crystal  space group  system  experimental value  theory  remark  result
SrHfNb2O8  P-3m1  -  -  r2SCAN meta-GGA  -  E_f -3.15 eV atom⁻¹
K4CsH5  C2/m  -  -  r2SCAN+D3(BJ)  doubtful: it includes the strain energy of another functional's geometry  E_f -0.30 eV atom⁻¹
Al2BNP2  Cm  -  -  DD-PBE0  -  theoretical bandgap energy 1.01 eV
YAcK2Se4  P2/m  -  -  DFT (PBEsol)  doubtful  electron effective mass m* 0.52 m_e
orthorhombic AlAgO2  -  (001) biaxial strain, ε = -3.6%  -  r2SCAN meta-GGA  -  ΔE vs. the undeformed cell 16.84 meV per atom; ⟨σ_∥⟩ (tension positive) -6.263 GPa
InGaZnO4  Imma  -  InGaZnO4 (R-3m): band gap 3.5 eV (single crystal)  HSE06 hybrid DFT  -  theoretical direct band gap 3.388 eV
In6As5N  P31m  -1% biaxial strain in the (10-10) plane  -  r2SCAN+D4  -  cell volume per atom 25.3 A^3/atom
Cs2SiGeH6  Pm  -  -  MACE-MPA-0+D3(BJ) (machine-learned potential)  doubtful: it relaxed to a cell whose proportions differ from the given one's by over 8%  E_f -0.24 eV atom⁻¹
CdLiKSe2  P3m1  -  -  HSEsol  -  theoretical direct band gap 1.915 eV
Sc2InYTe2  P4mm  (001) biaxial strain, ε = -0.8%  -  r2SCAN meta-GGA  -  lowest optical phonon frequency at Γ (imaginary shown as negative) 31.64 1/cm
Ni5Fe3  P2/m  -  -  r2SCAN meta-GGA  -  cell volume per atom 11.0 A^3/atom
Pb2Cu2ScCa  P-3m1  -  -  HSE06 hybrid DFT  -  theoretical bandgap energy 0.00 eV
Bi2Ti3  R-3m  -  -  HSE06 hybrid DFT  -  cell volume per atom 20.9 A^3/atom
Ga3BN2P2  P-4m2  -  -  DFT (PBEsol)  -  Θ_D (elastic) 607.6 K
V4SiTe8  F-43m  -  -  SevenNet-l3i5 (machine-learned potential)  -  cell volume per atom 26.5 A^3/atom
B3AlAsSb3  P3m1  -  -  r2SCAN meta-GGA  without LO-TO splitting  maximum zone-center phonon frequency (no LO-TO splitting) 623 1/cm
InLaF6  Fm-3m  (001) biaxial strain, ε = +1%  -  DFT (PBEsol)  -  cell volume per atom 21.6 A^3/atom
GaInSe3  P63/mmc  -  -  DFT (PBEsol)  -  Hill shear modulus 16.65 GPa; E_VRH 45.84 GPa; C11 82.20 GPa; C12 68.90 GPa; C13 35.52 GPa; C33 112.6 GPa
CdPb2SSe2  P-3m1  -  -  PET-OMat-S (machine-learned potential)  -  cell volume per atom 26.8 A^3/atom
NiSrTeO6  P312  -  -  SevenNet-0+D3(BJ) (machine-learned potential)  -  Hill shear modulus 33.93 GPa; E_VRH 90.29 GPa; C11 167.3 GPa; C12 90.91 GPa; C13 57.67 GPa; C33 98.80 GPa
Zn2Ge2P3Bi  C2  -  -  DFT-LDA  -  cell volume per atom 21.4 A^3/atom
TaMoPd2  Cmmm  -  -  r2SCAN meta-GGA  -  electron-phonon coupling constant λ 0.431; electronic mean free path ℓ at 300 K 6.358 nm
Al4Li4SiGe3  P-43m  -  -  PET-OMAD-S (machine-learned potential)  -  Hill shear modulus 45.60 GPa; E_VRH 108.7 GPa; highest Γ-point phonon frequency of the simulation cell 398.0 1/cm; enthalpy of mixing ΔH_mix from the F-43m end members LiAlGe and LiAlSi -0.124 meV per atom; polycrystalline Poisson's ratio ν (Hill average) 0.192; aggregate compressional wave velocity V_P 6.290 km/s
ε-InAu3  -  at 3 GPa  -  r2SCAN meta-GGA  -  mean density of states in a window of roughly ±0.2 eV centred on E_F 0.286 states/eV per atom
PdKCsI4  Pmmm  -  -  DFT (PBEsol)  -  electron effective mass m* 0.67 m_e
Ag2BeSiTe4  I-42m  -  -  PET-OMAD-S (machine-learned potential)  without LO-TO splitting  maximum zone-center phonon frequency (no LO-TO splitting) 450 1/cm
tilasite (MgCaAsO4F)  -  at 12 GPa  MgCaAsO4F (C2/c) at ambient pressure: volume 12.11 Å³/atom (diffraction)  DFT (PBEsol)  -  cell volume per atom 10.9 A^3/atom
Zn2MgSSe2  P3m1  at the lattice parameters of MgCd2SSe2  -  WC  -  theoretical direct band gap 0.793 eV
Al4AuPdY2  Amm2  -  -  LAK  doubtful: it includes the strain energy of another functional's geometry  E_f -0.73 eV atom⁻¹
CuPd3  P4/mmm  -  -  EAM (force field)  -  highest Γ-point phonon frequency of the simulation cell 226.6 1/cm
Nb2IrPd  P4/mmm  -  -  DFT (PBEsol)  without LO-TO splitting  maximum zone-center phonon frequency (no LO-TO splitting) 232 1/cm
Hg3ZnS3Te  R3m  -  -  HSE06 hybrid DFT  -  E_f -0.37 eV atom⁻¹